Computed values

Within r2SCAN+D4, CdBi in C2/m (remark: with spin-orbit coupling) is found to have an energy above competing phases of 51 meV/atom.
A (110) slab of BF5Mg in C2/c was studied in r²SCAN, where its ionization energy equals 10.83 eV.
the dysprosium copper silicide DyCu2Si2 in I4/mmm was studied in r²SCAN, where its shear modulus equals 81 GPa and its Young's modulus equals 200 GPa.
A (100) slab of Nd-Mn-Al compound NdMn4Al8 in I4/mmm was studied in r²SCAN (remark: on the Al side of (100), N next to Mn, H to Al and Mn), where its energy of NH3's fragments side by side in r2SCAN equals -1.21 eV.
The B interstitial in hafnium titanium nitride HfTi2N4 in Cmcm was studied in GGA-PBEsol, where its binding energy of one added B atom equals 2.79 eV, its volume that one added B atom takes up equals 2.7 Å³ and its change of the cell's net moment with one B atom added equals 0.00 μB.
Within an estimate of Ce³⁺'s light (PBEsol ΔSCF and a learned potential's force constants), LiLuF4 in I41/a is found to have an estimated Stokes shift of Ce³⁺ of 0.11 eV and an estimated width of each of Ce³⁺'s two emission bands at 300 K of 134 meV.
Within r²SCAN, CN4Si2 in C2 (spin-paired calculation) is found to have a density of 2.28 g/cm³ and a cohesive energy of 5.93 eV/atom.
Within r²SCAN, Zr3C2H in P-3m1 (spin-paired calculation) is found to have a density of 6.37 g/cm³ and a cohesive energy of 6.60 eV/atom.
Within r2SCAN+rVV10, the Ti-Ir-Sn compound TiIrSn in F-43m is found to have a density of 10.23 g/cm³, an energy above competing phases of 69 meV/atom, a cohesive energy of 5.98 eV/atom and a states at Fermi level of 0.88 per eV per atom.
Within r2SCAN+rVV10, without spin-orbit coupling, averaged at 300 K, over all directions, GaAlTeO6 in P42nm is found to have a mean hole mass of 1.44 mₑ.
the titanium aluminum boride Ti3AlB4 in P-6m2 was studied in r2SCAN+rVV10, where its shear modulus equals 180 GPa and its Young's modulus equals 412 GPa.
TbP (terbium monophosphide) in Fm-3m was studied in r²SCAN, where its formation energy equals -1.88 eV/atom.
Within r²SCAN, a (100) slab of barium strontium titanium oxide BaSr3Ti4O12 in I4mm is found to have a surface energy of 1.30 J/m2.
Within r2SCAN+rVV10, the barium tantalum oxide Ba3Ta4O12 in Im-3m is found to have a volume of 13.8 Å³/atom.
A (010) slab of Ga3N3OZn in P1 was studied in r2SCAN+rVV10, where its surface energy equals 1.64 J/m2.
Within a search for surface states (r2SCAN), ScGa3N4 in Cm (face: (0 1 0)) is found to have a calculated part of the gap that surface states fill of 0.29 eV, a calculated reach of filled surface states into the gap of 0.20 eV and a calculated reach of empty surface states into the gap of 0.09 eV.